| Crystal | Symmetry | System | experiment | Theory | Remark | Result |
|---|---|---|---|---|---|---|
| Se5Ta2 | Pmmn, No. 59 | -1% equibiaxial strain in (001) | - | HSE06+D3 | - | longest distance from Ta to its first shell of neighbours 2.634 Å; strain normal to the (001) plane 0.808 % |
| Yb4SiSe3 | P2/c | - | - | r2SCAN meta-GGA | - | volume 24.8 Å³/atom |
| CCrN4Zr4 | Imm2, No. 44 | - | - | MACE-MPA-0 (machine-learned potential) | - | shear modulus (Hill average) 129.5 GPa; Young's modulus (Hill average) 327.0 GPa; Poisson's ratio (Hill average) 0.262; longitudinal speed of sound in a polycrystal 7.647 km/s; transverse speed of sound in a polycrystal 4.341 km/s; elastic Debye temperature 632.7 K |
| AuIn2Ni5 | I4/mmm, No. 139 | constrained to the CoNi5In2 lattice | - | SevenNet-l3i5 (machine-learned potential) | - | shear modulus (Hill average) 61.46 GPa; Young's modulus (Hill average) 167.4 GPa; elastic constant C11 327.8 GPa; elastic constant C12 115.8 GPa; elastic constant C13 172.2 GPa; elastic constant C33 242.7 GPa |
| Ru2Si4TaTi | P4mm, No. 99 | - | - | r2SCAN meta-GGA | - | density of states within about 0.2 eV of the Fermi level 0.604 states/eV per atom |
| beta-MnO2 | P42/mnm | +1.5% biaxial strain in the (001) plane | unstrained MnO2 (P42/mnm): ordered moment 2.34 μB (for Mn); unstrained MnO2 (pyrolusite, P42/mnm): band gap 0.25 eV | HSE06 hybrid DFT | - | calculated smallest direct gap 1.644 eV; largest spin moment on one atom 2.538 μB; energy relative to the unstrained cell 6.020 meV/atom; mean in-plane stress, positive in tension 6.885 GPa |
| Al2As3Ga2Sb | R3m, No. 160 | constrained to the Ga2Al2P3Sb lattice | - | PET-MAD-S 1.6 (machine-learned potential) | - | bulk modulus 89 GPa |
| S4Se2VZr2 | P3m1, No. 156 | - | - | rev-vdW-DF2 | - | density of states within about 0.2 eV of the Fermi level 0.354 states/eV per atom; spin polarisation near the Fermi level -14.97 %; largest spin moment on one atom 0.970 μB |
| Mg5Se4Te2Zn | P3m1, No. 156 | - | - | r2SCAN meta-GGA | - | hole mass (harmonic mean over directions) 0.539 m_e |
| Mo5RuGe2 | P-4m2 | - | - | MACE-MPA-0 (machine-learned potential) | - | bulk modulus 278 GPa |
| Co3Fe3Pd2 | P3m1, No. 156 | constrained to the Co3Pd2Ge3 lattice | - | HSE12s | - | calculated band gap 0.00 eV |
| B8 aluminum monophosphide | - | - | AlP (phase not stated): band gap 2.5 eV (at 0 or 4 K) | HSE06 hybrid DFT | - | calculated band gap 0.00 eV |
| HgSe2Te4Zn5 | P3m1, No. 156 | - | - | HSE06 hybrid DFT | - | volume 28.0 Å³/atom |
| NiAg2Cu3Sn6 | P3m1 | - | - | rSCAN | - | calculated band gap 0.00 eV |
| AuSb2U | P4/nmm, No. 129 | +3% biaxial (001) strain at constant perpendicular cell length | - | HSEsol | doubtful: the result may have an error that comes from the set-up or the analysis | largest spin moment on one atom 2.315 μB |
| TaW6 | C2/m, No. 12 | - | - | DFT-LDA | - | volume 15.7 Å³/atom |
| C8Si4TaTi3 | R3m, No. 160 | 6 GPa | - | HSE06 hybrid DFT | - | volume 11.4 Å³/atom |
| AgCuF6 | P312, No. 149 | under +3.6% shear between [1-100] and [0001] | - | r2SCAN meta-GGA | doubtful: two programs disagree under PBEsol | longest distance from Cu to its first shell of neighbours 1.891 Å |
| AlIn3N5Y | Imm2, No. 44 | - | - | mTASK | - | hole mass (harmonic mean over directions) 0.630 m_e |
| BInIr2 | Cmcm, No. 63 | -0.5% [010] uniaxial strain | - | DFT (PBEsol) | - | calculated band gap 0.00 eV |
| La8Pt2S3Se2Te | C2/m, No. 12 | -1.5% equibiaxial strain in (100) | - | PET-OMAD-S (machine-learned potential) | - | volume 26.3 Å³/atom |
| C4TaV2W | C2/m, No. 12 | - | - | DFT (PBEsol) | - | energy of formation -0.39 eV/atom |
| Ca2Ga3PdPt2Y | Amm2, No. 38 | 3 GPa | - | HSE06 hybrid DFT | - | volume 19.3 Å³/atom |
| CH4N2Se | Pmc2_1, No. 26 | constrained to the CH4N2S lattice | - | PBEsol+D3(BJ) | doubtful: a control may not isolate what it is meant to, or may not be quite as described | hole mass (harmonic mean over directions) 0.950 m_e |
| Co6Ge4SiSn | P6/mmm, No. 191 | - | - | DFT (PBEsol) | - | lattice constant a 4.989 Å; lattice constant c 7.624 Å; density 7.993 g/cm³; mean distance to the nearest neighbour 2.406 Å |
| CoNi3 | P-6m2, No. 187 | +1% equibiaxial strain in (0001) | unstrained CoNi3 (alloy, Fm-3m): ordered moment 1.9 μB (for Co, neutron diffuse scattering) | DFT-LDA | - | mean Fermi velocity 2.431 10⁵ m/s; spin polarisation near the Fermi level -76.20 %; largest spin moment on one atom 1.644 μB; energy relative to the unstrained cell 3.312 meV/atom; mean in-plane stress, positive in tension 4.814 GPa |
| As3CuGe2 | Cc, No. 9 | 1.5 GPa | - | DFT (PBEsol) | - | volume 21.5 Å³/atom |
| Nb3Ru | Cmcm | +1% biaxial strain in the (001) plane | - | OFR2 | - | calculated band gap 0.00 eV |
| RbCoGaF6 | P-31m | - | - | r2SCAN meta-GGA | - | density of states within about 0.4 eV of the Fermi level 0.324 states/eV per atom; spin polarisation near the Fermi level -85.49 %; largest spin moment on one atom 2.818 μB; energy relative to the P312 order 116.0 meV/atom |
| ZrTe2 | R-3m | - | ZrTe2 (P-3m1): density 6.38 g/cm³ | r²SCAN+D3(BJ) | - | density 6.114 g/cm³; mean distance to the nearest neighbour 2.903 Å; lattice constant a 3.983 Å; lattice constant c 41.10 Å; mean distance from the Te site to its 3 nearest neighbours 2.903 Å |
| Ga2LaPt | Cmcm, No. 63 | - | - | r2SCAN meta-GGA | - | lattice constant a 4.404 Å; lattice constant b 17.95 Å; lattice constant c 4.306 Å; density 9.239 g/cm³; mean distance to the nearest neighbour 2.709 Å |
| AsGa2In2P3 | Pm, No. 6 | - | - | r2SCAN meta-GGA | - | energy of formation -0.38 eV/atom |